r²SCAN predicts that TaRu5Si4 (tantalum ruthenium silicide) in P4/mmm ((110) biaxial strain, ε = -1.5%) has a perpendicular strain ε_⊥ along the (110) normal of 1.600 %.
LDA gives Ge3SeTe2 in P3m1 a formation enthalpy of -0.1 eV/atom.
OFR2 predicts that AuTi2As3 in P-4m2 has a V/N of 17 A^3/atom.
PBEsol predicts that Hf2Nb5VS12 (hafnium niobium vanadium sulfide) in P1 has a V/N of 20 A^3/atom.
PBEsol gives InGa2Al2P5 in I-4m2 a lowest zone-center optical phonon frequency (negative if imaginary) of 65.22 cm⁻¹.
PBEsol predicts that the Ba-Ir-Cu compound BaIr2Cu in R3m ((0001) biaxial strain, ε = -1.2%) (remark: without LO-TO splitting) has a maximum zone-center phonon frequency (no LO-TO splitting) of 233 cm⁻¹.
PBEsol gives ordered GaP0.5As0.5 in Pmc2_1 (remark: without LO-TO splitting) a maximum zone-center phonon frequency (no LO-TO splitting) of 362 cm⁻¹.
HSE12 gives ZrO2 in P42/nmc (+2% uniaxial strain along [001]) a calculated min. direct gap of 6.360 eV. As measured, ZrO2 (tetragonal, P42/nmc) has a smallest direct gap of 5.87 eV (film, nanostructure, 5 nm layers in Al2O3 nanolaminate, Al2O3 absorption subtracted, optical transmission and reflection).
r²SCAN gives Mg2Ge3O8 in C2/m a Ge–neighbour distance averaged over the 6 closest atoms of 1.903 Å.
HSE06 predicts that the Nb-W-Mo compound NbW2Mo in Fm-3m (remark: doubtful: it includes the strain energy of another functional's geometry) has a formation enthalpy of 0.0 eV/atom.
r²SCAN predicts that yttrium orthoaluminate perovskite (pressure: 9 GPa) has a V/N of 10 A^3/atom. When YAlO3 (P63/mmc) at ambient pressure is measured, the volume is 12.34 Å³/atom (diffraction).
DD-RSH-CAM gives Li2GeMoN4 in I-4 (+2% biaxial strain in the (001) plane, other dimensions held) a calculated min. direct gap of 3.504 eV.